Computed values

At the SevenNet-l3i5 (machine-learned potential) level, NbTaLi2S6 [R3, rhombohedral] shows a lowest optical phonon at the zone centre (negative if imaginary) of 49.57 cm⁻¹. At the PBEsol0 level, Zn2CaP2 [P-3m1, trigonal] (+2% biaxial strain in (0001), no Poisson relaxation) shows a computed band gap of 2.02 eV. At the PET-OMat-S (machine-learned potential) level, WNbCN [Pmm2, orthorhombic] (-4.5% biaxial strain in (010), no Poisson relaxation) shows a lowest optical phonon at the zone centre (negative if imaginary) of 214.3 cm⁻¹. At the rVV10 level, SnSbCl [P3m1, trigonal] (under 2 GPa) shows a volume of 29.8 Å³ per atom. At the LDA level, Nb3Cr4ZrN8 [R3m, rhombohedral] (under 10 GPa) shows a lattice constant a of 3.008 Å, a lattice constant c of 55.74 Å, a density of 7.870 g/cm³, a mean distance to the nearest neighbour of 2.042 Å and a mean distance from the Cr site to its 6 nearest neighbours of 2.027 Å. At the r²SCAN level, yttrium hexaboride [Pm-3m, cubic] (at the lattice parameters of LaB6) shows a density of states within about 0.2 eV of the Fermi level of 0.122 states/eV per atom. According to HSE06@PBE, InGa3Se4 [P3m1] has a computed band gap of 1.30 eV. At the r²SCAN level, Mg2InVO6 [Cc] (+2% biaxial strain in the (001) plane) shows a longest distance from O to its first shell of neighbours of 2.134 Å and a strain normal to the (001) plane of -2.072 %. At the GGA-PBEsol level, SiGe [Imm2] (+1.6% uniaxial strain along [100]) shows an energy relative to the unstrained cell of 2.312 meV/atom and a uniaxial stress, positive in tension of 2.228 GPa. According to PET-OMat-S (machine-learned potential), Sn2Cu5Te7 [C2] (-3% uniaxial strain along [001]) has a volume of 28.5 Å³ per atom. At the GGA-PBEsol level, alpha-quartz germania shows a lattice constant a of 4.987 Å, a lattice constant c of 5.691 Å, a density of 4.251 g/cm³ and a mean distance to the nearest neighbour of 1.752 Å. In experiments on it, a = 4.972, c = 5.648 Å (quartz type) and the density is 4.228 g/cm³ (hexagonal, α-quartz type). At the GGA-PBEsol level, monoclinic nickel diphosphide (+0.8% (100) biaxial strain) shows an energy relative to the unstrained cell of 2.345 meV/atom and a mean in-plane stress, positive in tension of 3.340 GPa. According to GGA-PBE, a 2D sheet of ReSSe has a density of states within about 0.2 eV of the Fermi level of 0.713 states/eV per atom and a mean in-plane Young's modulus of the sheet of 83.17 N/m. According to GGA-PBEsol, TaNbCo4 [P-6m2] has a density of states within about 0.4 eV of the Fermi level of 1.386 states/eV per atom, a spin polarisation near the Fermi level of -8.93 % and a largest spin moment on one atom of 0.776 μB. At the GGA-PBE level, Al6Sb5Bi [P-4m2, tetragonal] shows a shear modulus (Hill average) of 27.91 GPa, a Young's modulus (Hill average) of 70.03 GPa, an elastic constant C11 of 89.86 GPa, an elastic constant C12 of 18.58 GPa and an elastic constant C13 of 34.39 GPa. At the LDA level, Ir3AgPt [R3m, rhombohedral] (at the lattice parameters of PtAgCu3) shows a density of states within about 0.2 eV of the Fermi level of 0.856 states/eV per atom. At the LDA level, ScB3P4 [Imm2, orthorhombic] (under 3 GPa) shows a density of states within about 0.2 eV of the Fermi level of 0.508 states/eV per atom. According to GGA-PBEsol, NbYBe2Si2 [P-3m1, trigonal] (-2% (0001) biaxial strain) has a volume of 14.3 Å³ per atom. At the GGA-PBE level, GaScN2 [P-4m2, tetragonal] (under uniaxial strain of +4.5% in the [100] direction) shows a hole mass (harmonic mean over directions) of 1.396 m_e. At the GGA-PBEsol level, ZnMgO2 [R3m, rhombohedral] (+2.4% biaxial strain in (0001), no Poisson relaxation) shows a computed band gap of 1.50 eV. Experimentally, ZnMgO2 (alloy, P63mc) has a band gap of 4.5 eV (film). At the LAK level, Co2CuAl2 [I4/mmm] shows a net magnetic moment of 0.59 μB per atom. At the r²SCAN level, Zr3HfO8 [Amm2, orthorhombic] (+1% biaxial strain in (010), no Poisson relaxation) shows a mean distance to the nearest neighbour of 2.068 Å, a shortest distance from O to its first shell of neighbours of 2.055 Å and a longest distance from O to its first shell of neighbours of 2.643 Å. According to GGA-PBEsol, titanium orthosilicate [Cmmm, orthorhombic] (+0.75% (001) biaxial strain) has a longest distance from O to its first shell of neighbours of 2.012 Å and a strain normal to the (001) plane of -0.419 %. According to rev-vdW-DF2, CuNiSeTe [Pmm2] (on the lattice of CuFeSeTe) has a mean distance to the nearest neighbour of 2.452 Å and a mean distance from the Ni site to its 8 nearest neighbours of 2.621 Å.